DFT results

orthorhombic Fe2AlB2 (Cmmm, orthorhombic), under +1.8% shear between [100] and [001]
functional: PBEsol
density of states within about 0.2 eV of the Fermi energy: 0.508 states/eV per atom
DOS spin polarization near EF: -11.35 %
maximum local spin moment: 1.208 μB
E(ε) − E(0): 1.683 meV/atom
shear component of the stress tensor: 3.361 GPa
observed: unstrained Fe2AlB2 (orthorhombic Fe2AlB2 type, Cmmm): ordered moment = 1.4 μB (for Fe, neutron powder diffraction)

RePtSe2Te2, freestanding sheet
functional: r2SCAN
density of states within about 0.2 eV of the Fermi energy: 0.449 states/eV per atom